Relaxed structures from a DFT study of Pt on Si's site in Si2CN4 (Aea2)

They can include metastable forms and reference structures, such as a clean host or a free molecule. Learned potentials proposed many of the starting structures, and made any amorphous part.

A periodic cell (C12N48PtSi23), relaxed in r2SCAN with forces of up to 0.22 eV/Å left:
84
Lattice="10.9346 0 0 5.4673 -6.963 -7.2743 5.4673 6.963 -7.2743" pbc="T T T"
C 16.387 0.025 -14.302
C 10.967 -0.195 -13.838
N 11.069 0.931 -13.382
N 13.657 -1.228 -11.936
N 19.306 -1.2 -11.904
C 19.15 0.003 -11.907
N 18.978 1.197 -11.855
C 13.647 -0.025 -11.847
N 13.632 1.174 -11.698
Si 10.461 -2.821 -9.751
Si 15.829 -2.639 -9.766
Si 13.181 -4.177 -9.725
Si 7.627 -4.031 -9.716
Si 11.453 2.827 -9.695
Si 16.983 2.884 -9.732
Si 14.195 4.119 -9.707
Si 8.757 4.275 -9.727
N 15.812 -0.952 -9.626
N 10.776 -1.177 -9.484
C 10.89 0.025 -9.467
C 16.304 0.143 -9.539
N 10.985 1.228 -9.381
N 16.779 1.244 -9.402
N 17.175 -3.355 -9.052
N 11.674 -3.775 -8.981
N 8.974 -3.256 -8.992
N 14.396 -3.21 -8.977
N 12.988 3.13 -8.957
N 7.533 3.334 -8.969
N 15.718 3.77 -8.97
N 10.274 3.901 -8.978
Pt 6.029 -4.58 -7.451
Si 11.487 -4.127 -7.302
Si 14.255 -2.869 -7.298
Si 8.755 -2.833 -7.332
Si 7.707 2.809 -7.332
Si 13.129 2.766 -7.283
Si 15.893 4.05 -7.283
Si 10.419 4.176 -7.276
C 8.237 -0.014 -7.188
N 8.171 1.191 -7.194
N 11.054 -5.741 -7.055
N 8.307 -1.219 -7.137
N 13.924 -1.235 -7.004
C 13.692 -0.053 -7.041
N 13.454 1.131 -7.016
N 5.382 5.638 -6.98
N 10.771 5.793 -6.94
N 10.278 -3.129 -6.559
N 6.175 3.047 -6.564
N 8.895 3.786 -6.561
N 7.663 -3.898 -6.523
N 13.001 -3.799 -6.549
N 15.731 -3.289 -6.53
N 11.623 3.175 -6.542
N 14.372 3.715 -6.548
Si 13.171 -4.124 -4.863
Si 4.997 -2.878 -4.889
Si 10.403 -2.786 -4.874
Si 6.031 2.75 -4.872
Si 11.46 2.851 -4.855
Si 8.716 4.147 -4.895
Si 14.237 4.131 -4.887
Si 7.701 -4.208 -4.828
N 5.405 -1.246 -4.682
N 10.729 -1.145 -4.613
C 5.517 -0.049 -4.634
C 10.878 0.051 -4.61
N 5.619 1.151 -4.52
N 11.016 1.249 -4.538
N 4.833 3.782 -4.153
N 10.259 3.888 -4.16
N 6.189 -3.816 -4.09
N 11.649 -3.731 -4.133
N 8.901 -3.177 -4.115
N 3.447 -3.114 -4.116
N 7.557 3.109 -4.136
N 13.033 3.12 -4.144
N 8.292 -1.233 -2.158
N 2.9 -0.981 -2.208
C 8.194 -0.032 -2.176
N 8.094 1.17 -2.125
C 2.465 0.121 -2
N 2.011 1.267 -1.788

A periodic cell (C12N48PtSi23, charge +2), relaxed in r2SCAN with forces of up to 0.21 eV/Å left:
84
Lattice="10.9346 0 0 5.4673 -6.963 -7.2743 5.4673 6.963 -7.2743" pbc="T T T"
C 21.578 -0.202 -14.328
C 16.423 0.017 -14.277
N 13.379 1.15 -12.037
N 19.282 -1.196 -11.901
C 13.608 -0.028 -11.912
C 19.17 0.01 -11.879
N 13.806 -1.207 -11.752
N 19.064 1.213 -11.807
Si 13.172 -4.21 -9.709
Si 7.712 -4.108 -9.691
Si 10.486 -2.79 -9.725
Si 15.814 -2.686 -9.732
Si 11.443 2.838 -9.674
Si 17.015 2.841 -9.715
Si 14.206 4.082 -9.685
Si 8.765 4.263 -9.687
N 10.782 -1.163 -9.417
N 15.988 -1.055 -9.411
C 10.888 0.04 -9.441
C 16.441 0.064 -9.449
N 10.975 1.242 -9.398
N 16.88 1.181 -9.42
N 11.68 -3.77 -8.957
N 17.195 -3.454 -9.004
N 8.984 -3.237 -8.969
N 14.401 -3.252 -8.948
N 12.975 3.133 -8.935
N 7.538 3.328 -8.936
N 15.711 3.657 -8.945
N 10.278 3.901 -8.941
Pt 5.965 -4.448 -7.366
Si 11.484 -4.148 -7.283
Si 8.809 -2.774 -7.321
Si 14.181 -2.846 -7.296
Si 7.742 2.848 -7.292
Si 13.114 2.767 -7.261
Si 15.873 3.927 -7.275
N 8.369 -1.168 -7.162
C 8.289 0.038 -7.154
Si 10.442 4.188 -7.24
N 8.22 1.238 -7.12
N 15.843 -5.957 -6.974
N 11.021 -5.743 -7.035
N 13.841 -1.24 -7.003
C 13.662 -0.047 -7.034
N 13.486 1.142 -7.008
N 5.349 5.588 -7.035
N 10.877 5.78 -6.907
N 13.007 -3.827 -6.524
N 7.592 -3.708 -6.511
N 15.705 -3.177 -6.496
N 10.296 -3.13 -6.531
N 6.203 3.061 -6.525
N 11.618 3.148 -6.504
N 14.367 3.704 -6.513
N 8.903 3.853 -6.519
Si 14.239 4.144 -4.852
Si 7.671 -4.151 -4.835
Si 13.186 -4.133 -4.835
Si 4.981 -2.797 -4.812
Si 10.418 -2.815 -4.841
Si 6.04 2.792 -4.83
Si 11.482 2.805 -4.822
Si 8.749 4.156 -4.84
N 5.421 -1.192 -4.658
C 5.502 0.009 -4.603
C 10.905 0.01 -4.554
N 10.713 -1.18 -4.549
N 5.577 1.206 -4.487
N 11.088 1.202 -4.48
N 6.165 -3.79 -4.081
N 11.661 -3.768 -4.109
N 8.915 -3.244 -4.086
N 3.436 -3.085 -4.089
N 7.567 3.129 -4.108
N 13.047 3.117 -4.094
N 4.847 3.833 -4.13
N 10.288 3.841 -4.108
N 2.918 -1.006 -2.156
C 8.222 -0.063 -2.176
N 8.028 1.127 -2.158
N 8.424 -1.251 -2.124
C 2.513 0.101 -1.957
N 2.089 1.256 -1.735

A periodic cell (C12N48PtSi23, charge -2), relaxed in r2SCAN:
84
Lattice="10.9346 0 0 5.4673 -6.963 -7.2743 5.4673 6.963 -7.2743" pbc="T T T"
C 16.451 0.004 -14.309
N 13.294 1.264 -12.119
C 13.643 0.116 -11.981
N 19.26 -1.204 -11.86
C 19.169 0 -11.874
N 13.999 -1.035 -11.802
N 19.067 1.2 -11.81
N 17.063 3.052 -11.333
Si 7.815 -4.28 -9.773
Si 13.175 -4.137 -9.691
Si 10.438 -2.803 -9.699
Si 11.454 2.869 -9.661
Si 14.216 4.108 -9.678
Si 16.012 -3.059 -9.616
Si 16.925 2.663 -9.65
Si 8.667 4.119 -9.574
N 10.833 -1.172 -9.502
C 10.965 0.025 -9.499
C 16.538 -0.212 -9.368
N 16.604 1.005 -9.402
N 11.105 1.223 -9.45
N 17.174 -4.252 -9.264
N 16.483 -1.417 -9.281
N 8.923 -3.184 -8.97
N 11.663 -3.754 -8.924
N 14.43 -3.267 -8.901
N 7.495 3.073 -8.874
N 12.966 3.201 -8.909
N 15.714 3.666 -8.933
N 10.216 3.779 -8.875
N 15.431 -5.872 -7.45
Si 8.774 -2.708 -7.315
N 8.742 -0.998 -7.279
Si 15.887 4.17 -7.282
C 15.813 6.929 -7.269
Pt 5.855 -4.357 -7.208
Si 11.471 -4.124 -7.249
Si 14.189 -2.808 -7.232
N 13.57 -1.206 -7.242
Si 13.145 2.817 -7.244
Si 7.686 2.854 -7.18
Si 10.427 4.156 -7.217
C 13.567 -0.008 -7.137
N 11.074 -5.758 -7.022
C 8.394 0.126 -7.046
N 13.552 1.196 -7
N 5.289 5.782 -7.021
N 10.905 5.764 -6.992
N 8.086 1.266 -6.77
N 12.964 -3.785 -6.471
N 7.479 -3.348 -6.486
N 10.256 -3.167 -6.503
N 6.167 3.226 -6.49
N 11.624 3.151 -6.493
N 14.369 3.795 -6.539
N 8.894 3.887 -6.476
N 15.568 -2.921 -6.301
Si 7.559 -3.989 -4.93
Si 14.228 4.147 -4.872
Si 13.148 -4.149 -4.8
Si 10.403 -2.888 -4.806
Si 11.502 2.775 -4.807
Si 6.045 2.887 -4.822
Si 8.797 4.262 -4.787
Si 4.84 -2.677 -4.691
N 11.117 1.123 -4.663
C 10.967 -0.07 -4.599
N 5.727 1.251 -4.577
N 10.819 -1.268 -4.492
C 5.416 0.098 -4.422
N 5.105 -1.051 -4.212
N 13.08 3.099 -4.175
N 8.881 -3.229 -4.068
N 7.54 3.315 -4.065
N 4.803 3.82 -4.097
N 10.291 3.774 -4.073
N 6.126 -3.63 -4.016
N 3.336 -3.146 -3.962
N 3.056 1.123 -2.375
N 7.911 1.141 -2.377
C 8.2 -0.024 -2.267
C 2.909 -0.059 -2.169
N 8.46 -1.2 -2.141
N 2.787 -1.24 -1.915

A periodic cell (C12N48PtSi23, charge -2, atomic moments summing to 1.6 μB), relaxed in r2SCAN with forces of up to 0.18 eV/Å left:
84
Lattice="10.9346 0 0 5.4673 -6.963 -7.2743 5.4673 6.963 -7.2743" pbc="T T T"
C 16.363 0.041 -14.351
C 10.833 -0.186 -13.691
N 10.744 0.874 -13.104
N 13.729 -1.158 -11.948
N 19.389 -1.177 -11.91
C 19.104 -0.005 -11.904
C 13.648 0.043 -11.83
N 18.771 1.151 -11.83
N 13.574 1.234 -11.644
Si 7.668 -4.129 -9.75
Si 13.165 -4.115 -9.726
Si 10.418 -2.815 -9.737
Si 15.892 -2.808 -9.717
Si 11.498 2.844 -9.726
Si 16.948 2.847 -9.731
Si 8.749 4.133 -9.719
Si 14.231 4.167 -9.704
N 10.78 -1.173 -9.525
N 16.156 -1.14 -9.491
C 10.952 0.021 -9.517
C 16.369 0.042 -9.495
N 11.12 1.213 -9.438
N 16.572 1.233 -9.438
N 17.101 -3.789 -9.123
N 11.647 -3.76 -8.978
N 8.922 -3.2 -8.987
N 14.358 -3.145 -8.985
N 7.529 3.172 -8.966
N 13.01 3.192 -8.96
N 10.267 3.794 -8.963
N 15.75 3.815 -8.962
Pt 5.814 -4.75 -7.336
Si 11.483 -4.103 -7.296
Si 8.722 -2.886 -7.294
Si 14.229 -2.797 -7.289
Si 7.696 2.778 -7.301
Si 13.146 2.831 -7.286
Si 15.926 4.131 -7.278
Si 10.402 4.168 -7.296
N 11.038 -5.725 -7.058
N 8.316 -1.235 -7.083
N 13.617 -1.201 -7.126
C 8.234 -0.035 -7.1
C 13.563 0 -7.088
N 8.166 1.175 -7.061
N 13.487 1.206 -6.994
N 5.491 5.676 -6.955
N 10.749 5.806 -7.041
N 13.01 -3.817 -6.556
N 10.306 -3.085 -6.564
N 6.163 3.057 -6.563
N 8.883 3.797 -6.561
N 14.388 3.781 -6.565
N 7.673 -3.921 -6.517
N 15.703 -2.986 -6.532
N 11.634 3.228 -6.545
Si 13.14 -4.155 -4.874
Si 7.697 -4.135 -4.869
Si 4.942 -2.823 -4.886
Si 10.412 -2.758 -4.876
Si 6.037 2.78 -4.872
Si 11.475 2.897 -4.856
Si 8.726 4.199 -4.892
Si 14.25 4.15 -4.898
N 10.774 -1.123 -4.602
C 10.92 0.075 -4.635
N 11.055 1.272 -4.611
C 5.456 -0.014 -4.522
N 5.714 1.168 -4.524
N 5.194 -1.184 -4.441
N 13.028 3.2 -4.172
N 10.25 3.894 -4.158
N 6.201 -3.714 -4.098
N 11.638 -3.717 -4.124
N 3.445 -3.256 -4.094
N 8.915 -3.125 -4.104
N 7.544 3.189 -4.133
N 4.82 3.766 -4.14
C 2.763 -0.006 -2.279
N 2.634 1.189 -2.319
N 2.898 -1.206 -2.193
C 8.217 0.019 -2.187
N 8.058 1.213 -2.199
N 8.363 -1.177 -2.118

A periodic cell (C12N48PtSi23, charge -4), relaxed in r2SCAN with forces of up to 0.19 eV/Å left:
84
Lattice="10.9346 0 0 5.4673 -6.963 -7.2743 5.4673 6.963 -7.2743" pbc="T T T"
C 16.387 0.058 -14.349
C 10.884 -0.204 -14.202
C 19.158 -0.02 -11.975
N 13.767 -1.169 -11.897
N 19.343 -1.215 -11.939
N 18.94 1.163 -11.946
C 13.631 0.03 -11.797
N 13.499 1.216 -11.626
Si 7.626 -4.201 -9.73
Si 13.149 -4.085 -9.719
Si 15.915 -2.918 -9.721
Si 10.365 -2.818 -9.73
Si 16.958 2.758 -9.728
Si 11.503 2.877 -9.702
Si 8.73 4.115 -9.688
Si 14.261 4.161 -9.677
N 10.644 -1.143 -9.571
N 16.371 -1.265 -9.527
C 16.468 -0.071 -9.513
C 10.909 0.035 -9.519
N 16.578 1.138 -9.465
N 11.152 1.217 -9.425
N 17.024 -4.01 -9.208
N 14.318 -3.053 -9.063
N 11.624 -3.728 -8.976
N 8.876 -3.225 -8.975
N 7.538 3.086 -8.955
N 13.008 3.232 -8.924
N 15.763 3.726 -8.946
N 10.247 3.779 -8.92
N 13.187 -1.176 -7.486
Si 11.489 -4.054 -7.288
Si 8.69 -2.937 -7.265
Si 14.21 -2.676 -7.318
C 13.326 -0.003 -7.259
Si 7.702 2.728 -7.278
Si 13.146 2.811 -7.267
Si 15.968 4.054 -7.258
Si 10.388 4.174 -7.265
N 11.118 -5.715 -7.065
N 8.318 -1.259 -7.088
C 8.267 -0.061 -7.078
N 8.255 1.153 -7.014
N 13.457 1.185 -6.987
N 10.726 5.827 -7.032
N 5.283 -5.997 -6.936
N 5.641 5.524 -6.851
Pt 5.17 -4.024 -6.844
N 10.291 -3.089 -6.551
N 14.406 3.744 -6.562
N 8.857 3.799 -6.551
N 7.682 -3.946 -6.48
N 12.968 -3.693 -6.538
N 15.54 -2.019 -6.469
N 6.156 2.927 -6.546
N 11.636 3.242 -6.528
Si 7.678 -4.118 -4.856
Si 13.194 -4.132 -4.905
Si 4.917 -2.763 -4.923
Si 10.435 -2.815 -4.858
Si 14.249 4.109 -4.899
Si 8.713 4.178 -4.874
Si 6.017 2.709 -4.846
Si 11.479 2.858 -4.845
N 11.049 1.213 -4.698
C 10.955 0.013 -4.648
N 10.85 -1.188 -4.548
N 5.688 1.12 -4.464
C 5.472 -0.063 -4.28
N 13.042 3.141 -4.179
N 10.238 3.842 -4.18
N 11.653 -3.813 -4.125
N 3.426 -3.216 -4.062
N 8.94 -3.149 -4.068
N 7.526 3.158 -4.139
N 4.812 3.74 -4.13
N 6.221 -3.673 -4.042
N 5.268 -1.221 -4.024
N 2.745 1.142 -2.338
C 2.763 -0.054 -2.22
C 8.264 0.041 -2.152
N 8.013 1.222 -2.161
N 2.791 -1.258 -2.061
N 8.507 -1.145 -2.093

A periodic cell (C12N48PtSi23, charge -3, atomic moments summing to 0.8 μB), relaxed in r2SCAN with forces of up to 0.17 eV/Å left:
84
Lattice="10.9346 0 0 5.4673 -6.963 -7.2743 5.4673 6.963 -7.2743" pbc="T T T"
C 16.382 0.051 -14.352
C 11.134 -0.267 -14.186
C 19.142 -0.013 -11.976
N 18.897 1.165 -12.008
N 13.771 -1.154 -11.857
N 19.363 -1.198 -11.889
C 13.639 0.048 -11.825
N 13.522 1.243 -11.718
Si 7.621 -4.219 -9.753
Si 13.145 -4.093 -9.708
Si 15.916 -2.92 -9.704
Si 10.358 -2.826 -9.727
Si 16.937 2.753 -9.729
Si 11.487 2.861 -9.671
Si 8.713 4.092 -9.698
Si 14.247 4.167 -9.668
N 10.636 -1.154 -9.556
N 16.367 -1.276 -9.473
C 16.454 -0.08 -9.51
C 10.915 0.019 -9.499
N 16.549 1.13 -9.507
N 11.183 1.195 -9.397
N 17.023 -4.027 -9.213
N 11.621 -3.727 -8.966
N 8.863 -3.244 -8.98
N 14.323 -3.077 -9.007
N 7.515 3.08 -8.956
N 12.991 3.25 -8.91
N 15.742 3.711 -8.941
N 10.22 3.761 -8.914
N 13.131 -1.093 -7.475
Si 14.078 -2.55 -7.355
Si 11.471 -4.077 -7.288
Si 8.663 -2.899 -7.293
Si 7.689 2.732 -7.273
Si 15.976 4.025 -7.254
Si 10.354 4.177 -7.263
C 13.311 0.077 -7.232
Si 13.131 2.877 -7.248
N 11.154 -5.731 -7.054
N 8.352 -1.225 -7.134
C 8.308 -0.029 -7.103
N 8.306 1.182 -7.019
N 13.474 1.247 -6.952
N 10.683 5.829 -7.05
N 5.68 -6.053 -6.897
N 5.75 5.451 -6.861
Pt 5.356 -4.112 -6.841
N 12.978 -3.683 -6.556
N 14.402 3.799 -6.558
N 7.544 -3.789 -6.459
N 10.233 -3.154 -6.54
N 15.484 -2.208 -6.513
N 6.133 2.865 -6.539
N 11.614 3.266 -6.519
N 8.828 3.818 -6.541
Si 13.153 -4.129 -4.906
Si 4.91 -2.805 -4.918
Si 10.405 -2.81 -4.858
Si 14.247 4.128 -4.887
Si 8.7 4.192 -4.863
Si 7.648 -4.092 -4.831
Si 6.016 2.699 -4.83
Si 11.462 2.869 -4.838
C 10.938 0.021 -4.674
N 11.05 1.22 -4.699
N 10.822 -1.182 -4.606
N 5.723 1.115 -4.388
C 5.481 -0.073 -4.309
N 13.033 3.153 -4.188
N 10.221 3.846 -4.158
N 11.629 -3.798 -4.125
N 3.422 -3.255 -4.076
N 8.913 -3.137 -4.064
N 5.258 -1.242 -4.134
N 7.518 3.176 -4.121
N 4.804 3.729 -4.124
N 6.197 -3.688 -4.011
N 2.748 1.131 -2.366
C 2.759 -0.067 -2.26
N 2.785 -1.272 -2.117
N 8.511 -1.139 -2.085
C 8.273 0.046 -2.141
N 8.035 1.229 -2.141

A periodic cell (C12N48PtSi23, charge -1, atomic moments summing to 0.8 μB), relaxed in r2SCAN with forces of up to 0.23 eV/Å left:
84
Lattice="10.9346 0 0 5.4673 -6.963 -7.2743 5.4673 6.963 -7.2743" pbc="T T T"
C 16.365 0.045 -14.312
C 10.96 -0.224 -13.802
N 11.087 0.885 -13.335
N 13.634 -1.21 -11.944
N 19.311 -1.211 -11.925
C 19.15 -0.01 -11.919
N 18.965 1.181 -11.854
C 13.647 -0.005 -11.832
N 13.656 1.189 -11.654
Si 15.812 -2.653 -9.767
Si 13.164 -4.166 -9.726
Si 7.611 -4.039 -9.702
Si 10.436 -2.831 -9.748
Si 11.466 2.827 -9.71
Si 16.993 2.883 -9.729
Si 14.209 4.12 -9.695
Si 8.766 4.262 -9.735
N 15.826 -0.959 -9.629
N 10.772 -1.182 -9.513
C 10.896 0.019 -9.49
C 16.317 0.136 -9.545
N 11.001 1.221 -9.399
N 16.793 1.238 -9.412
N 17.136 -3.401 -9.074
N 11.652 -3.783 -8.985
N 8.957 -3.254 -8.973
N 14.353 -3.172 -9.003
N 12.992 3.131 -8.955
N 7.545 3.321 -8.965
N 15.728 3.762 -8.964
N 10.281 3.89 -8.981
Pt 5.935 -4.657 -7.502
Si 11.489 -4.106 -7.298
Si 8.761 -2.858 -7.288
Si 14.253 -2.89 -7.309
Si 7.714 2.806 -7.325
Si 13.13 2.759 -7.284
Si 15.895 4.044 -7.278
Si 10.42 4.183 -7.284
C 8.258 -0.013 -7.184
N 8.193 1.195 -7.18
N 11.022 -5.72 -7.057
N 8.335 -1.214 -7.146
N 13.905 -1.248 -7.002
C 13.665 -0.069 -7.04
N 13.416 1.115 -7.013
N 5.398 5.616 -6.99
N 10.76 5.81 -6.959
N 13.011 -3.828 -6.551
N 10.331 -3.069 -6.56
N 6.174 3.028 -6.564
N 8.892 3.809 -6.568
N 7.714 -3.895 -6.494
N 15.709 -3.307 -6.543
N 11.628 3.194 -6.54
N 14.373 3.691 -6.534
Si 13.181 -4.135 -4.866
Si 5.01 -2.903 -4.917
Si 10.426 -2.772 -4.868
Si 6.031 2.739 -4.872
Si 11.444 2.869 -4.853
Si 14.231 4.112 -4.877
Si 8.7 4.168 -4.9
Si 7.737 -4.186 -4.848
N 5.402 -1.255 -4.712
N 10.758 -1.134 -4.567
C 5.514 -0.061 -4.646
C 10.883 0.065 -4.592
N 5.616 1.14 -4.513
N 10.993 1.266 -4.548
N 4.827 3.764 -4.152
N 10.244 3.913 -4.175
N 6.214 -3.808 -4.096
N 11.665 -3.729 -4.128
N 8.934 -3.162 -4.092
N 3.463 -3.139 -4.118
N 7.553 3.111 -4.14
N 13.014 3.123 -4.141
N 2.916 -1.005 -2.232
C 8.199 -0.026 -2.169
N 8.322 -1.225 -2.13
N 8.065 1.173 -2.141
C 2.479 0.103 -2.045
N 2.021 1.239 -1.839

A periodic cell (C12N48PtSi23, charge +1, atomic moments summing to 0.8 μB), relaxed in r2SCAN with forces of up to 0.22 eV/Å left:
84
Lattice="10.9346 0 0 5.4673 -6.963 -7.2743 5.4673 6.963 -7.2743" pbc="T T T"
C 16.402 0.029 -14.301
C 10.685 -0.204 -14.158
N 19.297 -1.201 -11.925
C 13.615 -0.027 -11.886
C 19.162 0.003 -11.889
N 13.492 1.171 -11.881
N 13.713 -1.228 -11.834
N 19.022 1.2 -11.802
Si 13.175 -4.198 -9.719
Si 7.692 -4.089 -9.709
Si 10.48 -2.797 -9.745
Si 15.822 -2.665 -9.745
Si 11.454 2.841 -9.698
Si 17.015 2.847 -9.728
Si 14.217 4.101 -9.696
Si 8.767 4.261 -9.713
N 10.763 -1.159 -9.46
N 15.9 -1.013 -9.481
C 10.888 0.042 -9.462
C 16.39 0.09 -9.482
N 10.99 1.243 -9.4
N 16.861 1.194 -9.424
N 11.685 -3.754 -8.967
N 17.2 -3.417 -9.024
N 14.411 -3.256 -8.959
N 8.986 -3.245 -8.988
N 12.985 3.143 -8.955
N 7.547 3.324 -8.953
N 15.725 3.686 -8.961
N 10.283 3.903 -8.963
Pt 5.97 -4.504 -7.413
Si 11.49 -4.132 -7.293
Si 14.217 -2.86 -7.295
Si 8.788 -2.796 -7.332
Si 7.74 2.825 -7.312
Si 13.128 2.77 -7.282
Si 15.9 3.958 -7.287
Si 10.438 4.188 -7.262
N 8.344 -1.187 -7.169
C 8.283 0.018 -7.182
N 8.229 1.221 -7.155
N 11.025 -5.733 -7.06
C 13.658 -0.052 -7.055
N 13.839 -1.244 -7.022
N 13.468 1.137 -7.029
N 5.419 5.59 -7.013
N 10.827 5.794 -6.933
N 15.9 -5.973 -6.689
N 7.636 -3.796 -6.536
N 13.013 -3.83 -6.538
N 15.729 -3.171 -6.521
N 10.294 -3.119 -6.549
N 6.203 3.039 -6.541
N 11.632 3.171 -6.525
N 14.385 3.704 -6.537
N 8.909 3.824 -6.541
Si 7.693 -4.157 -4.85
Si 13.182 -4.137 -4.851
Si 4.988 -2.822 -4.852
Si 10.423 -2.796 -4.861
Si 14.245 4.135 -4.876
Si 8.74 4.152 -4.867
Si 6.045 2.769 -4.847
Si 11.478 2.831 -4.843
N 5.404 -1.21 -4.613
N 10.752 -1.16 -4.583
C 5.5 -0.011 -4.585
C 10.899 0.035 -4.586
N 5.582 1.189 -4.486
N 11.036 1.235 -4.514
N 6.177 -3.803 -4.104
N 11.658 -3.756 -4.123
N 8.916 -3.195 -4.105
N 3.444 -3.107 -4.107
N 7.576 3.11 -4.124
N 13.049 3.112 -4.122
N 4.849 3.817 -4.15
N 10.286 3.872 -4.13
N 2.905 -1.006 -2.194
C 8.225 -0.05 -2.162
N 8.012 1.136 -2.15
N 8.44 -1.235 -2.103
C 2.49 0.1 -1.994
N 2.049 1.249 -1.778

A periodic cell (C12N48PtSi23, charge -1, atomic moments summing to 0.8 μB), relaxed in r2SCAN with forces of up to 0.18 eV/Å left:
84
Lattice="10.9346 0 0 5.4673 -6.963 -7.2743 5.4673 6.963 -7.2743" pbc="T T T"
C 16.439 0.01 -14.309
N 13.303 1.258 -12.082
C 13.645 0.105 -11.958
N 19.234 -1.202 -11.872
C 19.144 0.002 -11.87
N 13.983 -1.048 -11.797
N 19.046 1.202 -11.796
Si 7.776 -4.205 -9.722
Si 13.148 -4.14 -9.708
Si 10.434 -2.783 -9.698
Si 16.93 2.725 -9.659
Si 11.451 2.87 -9.675
Si 14.214 4.13 -9.668
Si 15.945 -2.946 -9.644
Si 8.686 4.14 -9.616
N 10.857 -1.162 -9.486
C 10.957 0.038 -9.495
N 11.063 1.238 -9.454
C 16.477 -0.124 -9.378
N 16.579 1.083 -9.403
N 16.379 -1.326 -9.292
N 17.146 -4.045 -9.13
N 8.918 -3.138 -8.961
N 11.646 -3.754 -8.931
N 14.401 -3.262 -8.916
N 7.506 3.113 -8.895
N 12.968 3.191 -8.92
N 15.713 3.706 -8.922
N 10.228 3.81 -8.9
N 15.385 -5.894 -7.446
Si 11.457 -4.126 -7.256
Si 14.176 -2.839 -7.25
Si 8.77 -2.709 -7.296
Si 13.124 2.802 -7.251
Si 15.863 4.146 -7.265
Pt 5.889 -4.498 -7.166
N 8.682 -1.016 -7.203
Si 7.682 2.868 -7.202
Si 10.422 4.17 -7.232
C 15.774 6.901 -7.243
N 13.646 -1.226 -7.145
C 13.582 -0.025 -7.098
N 11.041 -5.75 -7.026
C 8.361 0.126 -7.023
N 13.504 1.177 -7.008
N 10.907 5.769 -6.986
N 16.172 5.77 -6.981
N 8.075 1.28 -6.793
N 12.96 -3.805 -6.487
N 7.514 -3.466 -6.488
N 10.263 -3.146 -6.504
N 6.165 3.234 -6.496
N 11.608 3.151 -6.499
N 14.351 3.761 -6.523
N 8.886 3.899 -6.495
N 15.611 -3.028 -6.381
Si 7.618 -4.002 -4.894
Si 14.203 4.148 -4.859
Si 13.146 -4.149 -4.811
Si 10.415 -2.853 -4.812
Si 4.875 -2.71 -4.752
Si 11.479 2.796 -4.814
Si 6.025 2.892 -4.83
Si 8.776 4.257 -4.808
C 10.956 -0.036 -4.576
N 11.093 1.162 -4.588
N 5.684 1.26 -4.591
N 10.82 -1.235 -4.507
C 5.418 0.09 -4.504
N 5.144 -1.077 -4.359
N 11.609 -3.863 -4.064
N 8.9 -3.203 -4.057
N 13.035 3.127 -4.128
N 7.522 3.315 -4.08
N 4.786 3.829 -4.096
N 10.274 3.799 -4.08
N 6.14 -3.661 -4.049
N 3.367 -3.143 -4.011
N 7.891 1.146 -2.396
C 8.169 -0.018 -2.27
N 2.921 1.181 -2.241
N 8.424 -1.192 -2.121
C 2.847 -0.021 -2.148
N 2.788 -1.219 -1.99

A periodic cell (C12N48PtSi23, charge -2, atomic moments summing to 1.6 μB), relaxed in r2SCAN with forces of up to 0.21 eV/Å left:
84
Lattice="10.9346 0 0 5.4673 -6.963 -7.2743 5.4673 6.963 -7.2743" pbc="T T T"
C 16.435 0.039 -14.33
N 19.319 -1.202 -11.945
C 19.157 -0.008 -11.905
N 13.91 -1.122 -11.833
C 13.678 0.065 -11.84
N 13.449 1.246 -11.775
N 18.973 1.178 -11.786
Si 7.735 -4.174 -9.729
Si 13.168 -4.157 -9.728
Si 15.948 -2.929 -9.67
Si 10.448 -2.797 -9.722
Si 16.972 2.752 -9.699
Si 11.485 2.871 -9.713
Si 8.74 4.136 -9.68
Si 14.254 4.131 -9.682
N 10.828 -1.159 -9.511
C 10.957 0.04 -9.518
N 11.079 1.24 -9.472
N 16.274 -1.267 -9.388
C 16.45 -0.078 -9.441
N 16.62 1.123 -9.435
N 17.142 -3.953 -9.121
N 11.67 -3.75 -8.957
N 14.406 -3.267 -8.959
N 8.944 -3.165 -8.98
N 7.552 3.127 -8.939
N 13.003 3.178 -8.95
N 15.758 3.717 -8.95
N 10.269 3.817 -8.93
N 15.278 -6.026 -7.295
Si 11.506 -4.1 -7.275
Si 8.777 -2.808 -7.297
Si 14.245 -2.835 -7.288
Si 7.725 2.83 -7.255
Si 13.155 2.795 -7.278
Si 15.919 4.115 -7.282
Si 10.442 4.18 -7.262
N 13.614 -1.236 -7.238
Pt 5.935 -4.718 -7.108
N 8.493 -1.135 -7.133
C 8.325 0.049 -7.052
C 13.561 -0.038 -7.146
C 15.792 6.814 -7.142
N 11.062 -5.723 -7.037
N 13.482 1.164 -7.011
N 10.871 5.799 -7.016
N 8.179 1.244 -6.911
N 5.367 5.701 -6.939
N 13.021 -3.81 -6.52
N 7.652 -3.736 -6.508
N 10.328 -3.093 -6.537
N 15.704 -2.941 -6.487
N 6.199 3.143 -6.537
N 11.647 3.189 -6.526
N 14.399 3.728 -6.549
N 8.91 3.867 -6.532
Si 7.677 -4.073 -4.883
Si 6.055 2.841 -4.861
Si 14.253 4.133 -4.89
Si 13.173 -4.157 -4.847
Si 10.443 -2.814 -4.84
Si 4.927 -2.745 -4.844
Si 11.509 2.834 -4.838
Si 8.784 4.215 -4.845
C 10.981 0.002 -4.601
N 5.69 1.224 -4.594
N 11.108 1.199 -4.626
N 10.852 -1.197 -4.521
C 5.442 0.047 -4.513
N 5.184 -1.121 -4.365
N 13.061 3.151 -4.153
N 11.645 -3.819 -4.1
N 6.189 -3.668 -4.083
N 3.431 -3.193 -4.066
N 8.932 -3.157 -4.079
N 7.557 3.242 -4.116
N 4.832 3.805 -4.124
N 10.29 3.818 -4.118
N 7.897 1.126 -2.377
N 2.841 1.184 -2.287
C 2.831 -0.018 -2.213
C 8.196 -0.031 -2.238
N 2.835 -1.224 -2.09
N 8.459 -1.202 -2.081
